Calculations on Ge2InTe3 (Immm, #71) (-1.5% equibiaxial strain in (001)) with hybrid DFT (HSE06) yield a theoretical band gap Eg of 0.00 eV.
With DFT (r2SCAN), we obtain for BaGd2Se3 (P-3m1, #164) (remark: not the ground state; without LO-TO splitting) a highest-frequency Γ mode without LO–TO splitting of 177 cm⁻¹.
With DFT (LDA), we obtain for CoMnPdV (Pmmm, #47) (same cell size and shape as VMnCoNi) a theoretical band gap Eg of 0.00 eV.
With PET-OMAD-S (machine-learned potential), we obtain for Pb2Ta (Fddd, #70) (remark: without LO-TO splitting) a highest-frequency Γ mode without LO–TO splitting of 165 cm⁻¹.
Calculations on Nb3SSe7Ti (P3m1, #156) with rev-vdW-DF2 yield a D(E) averaged from about 0.4 eV below to about 0.4 eV above EF of 0.512 states/eV per atom.
With MACE-MPA-0 (machine-learned potential), we obtain for Y3NiZn2Al3 (P-62m) (-2% uniaxial strain along [0001]) a volume per atom of 19.8 Å3/atom.
With DFT (r2SCAN), we obtain for Ag2MnO6S (R3, #146) a hole effective mass mh* harmonically averaged over directions of 3.270 m_e, a largest atomic spin magnetic moment of 2.817 μ_B and a median optical transition energy E_med of 5.130 eV.
With MACE-MPA-0 (machine-learned potential), we obtain for GaNi6Zr (P4/mmm, #123) a shear modulus (VRH average) of 78.28 GPa, a polycrystalline Young's modulus (Hill) of 204.7 GPa, an elastic stiffness coefficient c11 of 285.9 GPa, an elastic stiffness coefficient c12 of 102.2 GPa, an elastic stiffness coefficient c13 of 141.6 GPa and an elastic stiffness coefficient c33 of 250.2 GPa.
Calculations on ordered ZrSe0.5S0.5 (Ama2, #40) with PET-OMat-S (machine-learned potential) yield a bulk modulus K of 58 GPa.
With DFT-PBEsol, we obtain for CdSe3SnZn (Imm2, #44) (remark: without LO-TO splitting) a highest-frequency Γ mode without LO–TO splitting of 198 cm⁻¹.
Calculations on V3Pd2Pt (P4/mmm) (+0.8% uniaxial strain along [110]) with mBEEF yield a D(E) averaged from about 0.2 eV below to about 0.2 eV above EF of 0.735 states/eV per atom.
With SevenNet-0 (machine-learned potential), we obtain for Cs2ZnGeSe4 (P4/nbm) a volume per atom of 32.8 Å3/atom.
Calculations on FeGaI6 (Cm) (at 1 GPa) with HSE06+D3 yield a theoretical band gap Eg of 1.86 eV.
With DFT (r2SCAN), we obtain for ordered Mg0.4Hg0.4Zn0.2Te (R3m, #160) (R3m configuration, 12% heteroatomic pairs) an average electron effective mass of 0.07 m_e.
Calculations on IrMnNiTa (Pmmm, #47) with WC (remark: doubtful) yield a magnetocrystalline anisotropy energy (positive for an easy axis) of -0.235 meV per atom and a magnetocrystalline anisotropy energy density (positive for an easy axis) of -2.839 MJ/m³.
Calculations on Cl8Sn3 (P21/c, #14) with CAM-B3LYP yield a theoretical Eg^dir of 5.536 eV.
Calculations on ordered Y3Sc0.5Ga0.5N4 (P2/m, #10) with DFT (LDA) (remark: doubtful: the gap is so narrow that the bands may be inverted) yield an average electron effective mass of 0.18 m_e.
With DFT-PBEsol, we obtain for hexagonal K3Bi (P63/mmc) (at 2 GPa) (remark: doubtful: the gap is so narrow that the bands may be inverted) a hole effective mass mh* harmonically averaged over directions of 1.096 m_e.
With r²SCAN+rVV10, we obtain for H6Pb2Zn (P21/c, #14) a mass per unit volume of 6.181 g cm⁻³, an average nearest-neighbor distance ⟨dNN⟩ of 1.817 Å, a unit-cell edge length a of 4.528 Å, a unit-cell edge length b of 7.340 Å, a c-axis length of 8.021 Å and a β (conventional cell) of 101.7 degrees.
Calculations on C3Ga3Sc (P63/mmc, #194) with evGW0@r²SCAN yield a theoretical band gap Eg of 1.16 eV.
With DFT (r2SCAN), we obtain for Re3VS6Se2 (P3m1) a magnetic moment per atom of 0.28 μ_B/atom.
With r²SCAN+rVV10, we obtain for C3H5ClN2Se (P21/c) (remark: doubtful) an average electron effective mass of 2.45 m_e.
With evGW@r²SCAN, we obtain for HfO2 (Pa-3, #205) (same cell size and shape as PtO2) a theoretical band gap Eg of 6.35 eV. Experimentally, unstrained HfO2 (phase not stated) has a band gap of 5.65 eV (indirect).
Calculations on LaY3Ag4O4 (I4mm) (-1% biaxial strain in the (100) plane) with DFT (r2SCAN) yield a c-axis length of 14.96 Å, a mass per unit volume of 6.635 g cm⁻³, an average nearest-neighbor distance ⟨dNN⟩ of 2.444 Å, a shortest bond length from Y to its first coordination sphere of 2.215 Å, a maximum first-shell bond length around yttrium of 2.216 Å and a strain component in the direction normal to (100) of 0.457 %.
With DFT-PBEsol, we obtain for Cl4Cs2O2U (C2/m, #12) (+4.5% equibiaxial strain in (010)) an energy relative to the unstrained structure of 8.077 meV per atom and a mean in-plane stress σ∥ (positive = tensile) of 0.912 GPa.
Calculations on Y2AlBN4 (P-6m2) with RPA@r²SCAN yield a formation enthalpy of -0.41 eV/atom.
Calculations on MnRhTe (F-43m) with PBEsol+SOC yield a magnetic moment per atom of 1.33 μ_B/atom.
With MS2, we obtain for ordered Sn0.5Ge0.5 (Amm2, #38) a D(E) averaged from about 0.2 eV below to about 0.2 eV above EF of 0.387 states/eV per atom.
Calculations on Cu7Pb (Fm-3m, #225) with hybrid DFT (HSE06) yield a bulk modulus K of 106 GPa.
Calculations on InMgNiPt (F-43m, #216) (uniaxial [111] strain of +2%) with vdW-DF3-opt2 yield a volume per atom of 15.8 Å3/atom.
With LDA (VWN), we obtain for Co4Ga3W (P4/mmm, #123) a D(E) averaged from about 0.2 eV below to about 0.2 eV above EF of 0.611 states/eV per atom.
Calculations on AuCl4K (C2/c, #15) with MACE-MPA-0 (machine-learned potential) yield a volume per atom of 30.6 Å3/atom. As measured, AuCl4K (P21/c) has a volume of 27.61 Å³/atom (diffraction).